DFT results

Formula  Space group  Case  experiment  Method  Remark  Result
orthorhombic GeS  Pnma  sheet, 3 layers  GeS (Pnma): electron affinity 4.11 eV (photoemission ionisation energy minus band gap)  rev-vdW-DF2  -  E_vac − E_CBM 3.76 eV
Sn2SiGe3  P3m1  -  -  GGA-PBEsol  without LO-TO splitting  highest Γ-point phonon frequency 372 1/cm